First-principles data

At the DFT (PBE) level, tetragonal C2 Hf2 N3 Ti3 (I4/mmm) (+1.6% equibiaxial strain in (001)) shows a lattice constant a of 3.206 Å, a lattice constant c of 21.75 Å, a density of 8.421 g/cm³, a mean distance to the nearest neighbour of 2.116 Å, a shortest distance from C to its first shell of neighbours of 2.147 Å and a longest distance from C to its first shell of neighbours of 2.370 Å.

At the PBE+D3(BJ) level, tetragonal Al1 I2 Pd3 Ti2 (I-4m2) shows a lattice constant a of 3.806 Å, a lattice constant c of 22.83 Å, a density of 6.987 g/cm³ and a mean distance to the nearest neighbour of 2.729 Å.

According to DFT (PBEsol), Ag2CuSn (Pm) (+1.2% biaxial strain in the (001) plane) has a lattice constant a of 5.106 Å, a lattice constant b of 4.637 Å, a lattice constant c of 5.722 Å, a density of 9.761 g/cm³, a mean distance to the nearest neighbour of 2.762 Å and a shortest distance from Cu to its first shell of neighbours of 2.711 Å.

At the DFT (PBE) level, tetragonal Co3 Fe2 Pt3 (P-4m2) (+1.6% equibiaxial strain in (001)) shows a lattice constant a of 3.802 Å, a lattice constant c of 7.352 Å, a density of 13.65 g/cm³, a mean distance to the nearest neighbour of 2.613 Å, a shortest distance from Fe to its first shell of neighbours of 2.587 Å and a longest distance from Fe to its first shell of neighbours of 2.702 Å.

According to DFT (r2SCAN), rhombohedral Mg3 Pb5 S7 Se1 (R3m) (+0.8% equibiaxial strain in (0001)) has a lattice constant a of 4.044 Å, a lattice constant c of 80.36 Å, a density of 6.183 g/cm³, a mean distance to the nearest neighbour of 2.842 Å, a shortest distance from Mg to its first shell of neighbours of 2.687 Å and a longest distance from Mg to its first shell of neighbours of 2.777 Å.

According to DFT (PBE), trigonal Ge5 Si5 Sn2 (P3m1) (uniaxially strained by +1% along [11-20]) has a lattice constant a of 4.095 Å, a lattice constant c of 20.04 Å, a density of 4.201 g/cm³, a mean distance to the nearest neighbour of 2.467 Å, a shortest distance from Si to its first shell of neighbours of 2.353 Å and a longest distance from Si to its first shell of neighbours of 2.623 Å.

At the DFT (PBE) level, CoNi3Si4 (R3) (+1.5% biaxial strain in the (0001) plane) shows a lattice constant a of 6.456 Å, a lattice constant c of 7.622 Å, a density of 6.290 g/cm³, a mean distance to the nearest neighbour of 2.365 Å, a shortest distance from Ni to its first shell of neighbours of 2.385 Å and a longest distance from Ni to its first shell of neighbours of 2.808 Å.

According to DFT (PBEsol), Sn2NbTiO6 (I4mm) (+1.5% biaxial strain in the (001) plane) has a lattice constant a of 5.675 Å, a lattice constant c of 8.078 Å, a density of 6.053 g/cm³, a mean distance to the nearest neighbour of 2.018 Å, a shortest distance from O to its first shell of neighbours of 1.797 Å and a longest distance from O to its first shell of neighbours of 2.041 Å.

According to DFT (PBE), cubic BaTiO3 (+2.4% equibiaxial strain in (111)) has a lattice constant a of 4.079 Å, a density of 5.711 g/cm³, a mean distance to the nearest neighbour of 2.202 Å, a shortest distance from Ba to its first shell of neighbours of 2.850 Å, a longest distance from Ba to its first shell of neighbours of 2.918 Å and a strain normal to the (111) plane of -1.156 %. As measured, unstrained BaTiO3 (cubic perovskite, Pm-3m) has a = 4.006 Å (ceramic, powder XRD Rietveld). As measured, unstrained BaTiO3 (cubic, Pm-3m) has a density of 6.02 g/cm³.

According to DFT (PBE), hexagonal C2 Fe3 Mg1 (P6/mmm) has a lattice constant a of 5.076 Å and a lattice constant c of 2.621 Å.

At the DFT (PBE) level, HfTiNi2Si4 (Pm) shows a lattice constant a of 5.919 Å, a lattice constant b of 2.920 Å, a lattice constant c of 6.666 Å, a density of 6.575 g/cm³, a mean distance to the nearest neighbour of 2.430 Å and a β of the conventional cell of 90.27 °.

According to DFT (r2SCAN), stishovite (SiO2) (P42/mnm) has a lattice constant a of 4.185 Å, a lattice constant c of 2.669 Å, a density of 4.269 g/cm³ and a mean distance to the nearest neighbour of 1.760 Å. When it is measured, a = 4.177, c = 2.665 Å (single crystal, 297 K, single-crystal X-ray diffraction) and the density is 4.289 g/cm³ (stishovite).

At the DFT (PBE) level, rhombohedral Al4 C2 Ge1 (R3m) (at p = 6 GPa) (remark: doubtful: the k-mesh, or the interpolation on it, may be too coarse) shows a lattice constant a of 3.177 Å, a lattice constant c of 33.20 Å, a shortest distance from Al to its first shell of neighbours of 1.864 Å and a longest distance from Al to its first shell of neighbours of 2.341 Å.

At the DFT (PBEsol) level, tetragonal As1 Co1 O3 (P4mm) (at p = 5 GPa) shows a lattice constant a of 3.559 Å, a lattice constant c of 3.948 Å, a density of 6.037 g/cm³, a mean distance to the nearest neighbour of 1.876 Å and a mean distance from the As site to its 8 nearest neighbours of 2.355 Å.

According to DFT (r2SCAN), monoclinic La1 Lu2 O6 Y1 (Pm) (uniaxially strained by +2% along [100]) has a lattice constant a of 5.980 Å, a lattice constant b of 3.628 Å, a lattice constant c of 6.483 Å, a density of 7.956 g/cm³, a mean distance to the nearest neighbour of 2.240 Å and a shortest distance from Lu to its first shell of neighbours of 2.116 Å.

At the DFT (PBE) level, tetragonal In3 Ru1 (P4_2/mnm) (uniaxially strained by -3% along [110]) shows a lattice constant a of 6.994 Å, a lattice constant c of 7.481 Å, a density of 8.091 g/cm³, a mean distance to the nearest neighbour of 2.679 Å, a shortest distance from Ru to its first shell of neighbours of 2.616 Å and a longest distance from Ru to its first shell of neighbours of 3.096 Å. Experimentally, unstrained In3 Ru1 (P42/mnm) has a = 7.003, c = 7.247 Å (diffraction).

At the DFT (PBEsol) level, Li2TaNbO6 (C2) (+2.4% uniaxial strain along [010]) shows a lattice constant a of 4.998 Å, a lattice constant b of 9.825 Å, a lattice constant c of 5.042 Å, a density of 5.246 g/cm³, a mean distance to the nearest neighbour of 1.973 Å and a shortest distance from Li to its first shell of neighbours of 2.047 Å.

According to PBE+U, Ta2Co2O6F (Fd-3m) has a lattice constant a of 10.09 Å.

At the PBE+U level, Cd3Cr2O7 (Cmcm) shows a lattice constant a of 18.89 Å, a lattice constant b of 5.416 Å and a lattice constant c of 5.512 Å.

At the PBE+D3(BJ) level, trigonal Hf1 Se4 Sn1 (P-3m1) (at p = 3 GPa) shows a lattice constant a of 3.719 Å, a lattice constant c of 11.64 Å, a density of 7.302 g/cm³, a mean distance to the nearest neighbour of 2.673 Å, a shortest distance from Hf to its first shell of neighbours of 2.662 Å and a longest distance from Hf to its first shell of neighbours of 2.662 Å.

According to DFT (PBEsol), tetragonal Hf1 O4 Zr1 (P-4m2) (-0.8% equibiaxial strain in (110)) has a lattice constant a of 3.561 Å, a lattice constant c of 5.113 Å, a density of 8.549 g/cm³, a mean distance to the nearest neighbour of 2.068 Å, a shortest distance from Hf to its first shell of neighbours of 2.062 Å and a longest distance from Hf to its first shell of neighbours of 2.062 Å.

According to rVV10, NbMoTe4 (P-6m2) has a lattice constant a of 3.691 Å, a lattice constant c of 13.82 Å, a density of 7.122 g/cm³, a mean distance to the nearest neighbour of 2.804 Å, a shortest distance from Nb to its first shell of neighbours of 2.829 Å and a longest distance from Nb to its first shell of neighbours of 2.829 Å.

At the DFT (PBEsol) level, orthorhombic Ca3 La3 Sn2 (Pmmm) (-1.5% equibiaxial strain in (001)) shows a lattice constant a of 4.833 Å, a lattice constant b of 4.890 Å, a lattice constant c of 10.17 Å, a density of 5.351 g/cm³, a mean distance to the nearest neighbour of 3.438 Å and a shortest distance from La to its first shell of neighbours of 3.438 Å.

According to DFT (PBEsol), tetragonal Bi1 Na2 Sb1 Sc1 (P4/nmm) (at p = 1 GPa) has a lattice constant a of 4.196 Å, a lattice constant c of 16.51 Å, a density of 4.816 g/cm³, a mean distance to the nearest neighbour of 3.008 Å, a shortest distance from Bi to its first shell of neighbours of 2.984 Å and a longest distance from Bi to its first shell of neighbours of 3.407 Å.